Calculated properties

Mg3BeSeTe3 (No. 25) by HSE06 -> crystallographic density Dx 3.918 g/cm³, average distance from each atom to its closest neighbor 2.524 Å, length of lattice vector a 4.288 Å, length of lattice vector b 8.644 Å, c-axis lattice parameter 6.217 Å, ⟨dNN⟩ (Mg site, 4-fold coordination) 2.716 Å
ordered NiAl1.5In0.5 (No. 224) by r²SCAN -> crystallographic density Dx 5.370 g/cm³, average distance from each atom to its closest neighbor 2.505 Å, length of lattice vector a 5.786 Å, average bond length from In to its 4 closest atoms 2.505 Å, average bond length from Al to its 4 closest atoms 2.505 Å
AgBC4PN3 (No. 160) by r²SCAN -> crystallographic density Dx 1.954 g/cm³, average distance from each atom to its closest neighbor 1.380 Å, length of lattice vector a 8.038 Å, c-axis lattice parameter 10.92 Å, mean shortest distance from N to any other atom 1.151 Å, mean shortest distance from P to any other atom 1.539 Å
Zn3In (No. 139) by r²SCAN -> crystallographic density Dx 7.537 g/cm³, average distance from each atom to its closest neighbor 2.866 Å, length of lattice vector a 4.089 Å, c-axis lattice parameter 16.39 Å, ⟨dNN⟩ (Zn site, 12-fold coordination) 2.894 Å
LaIrAsO (No. 129) by r²SCAN -> crystallographic density Dx 9.653 g/cm³, average distance from each atom to its closest neighbor 2.423 Å, length of lattice vector a 4.090 Å, c-axis lattice parameter 8.680 Å, ⟨dNN⟩ (Ir site, 4-fold coordination) 2.465 Å; vs lab value: a = 4.087 Å
Nb2MoPt (No. 225) by r²SCAN -> crystallographic density Dx 11.85 g/cm³, average distance from each atom to its closest neighbor 2.789 Å, length of lattice vector a 6.441 Å, ⟨dNN⟩ (Nb site, 8-fold coordination) 2.789 Å
Ti3SnO8 (C222) by HSE06 -> crystallographic density Dx 4.532 g/cm³, average distance from each atom to its closest neighbor 1.933 Å, length of lattice vector a 5.370 Å, length of lattice vector b 9.913 Å, c-axis lattice parameter 5.373 Å, average bond length from Ti to its 6 closest atoms 1.955 Å
LiHfIrSi (No. 216) by r²SCAN -> crystallographic density Dx 11.64 g/cm³, average distance from each atom to its closest neighbor 2.659 Å, length of lattice vector a 6.141 Å, ⟨dNN⟩ (Si site, 8-fold coordination) 2.659 Å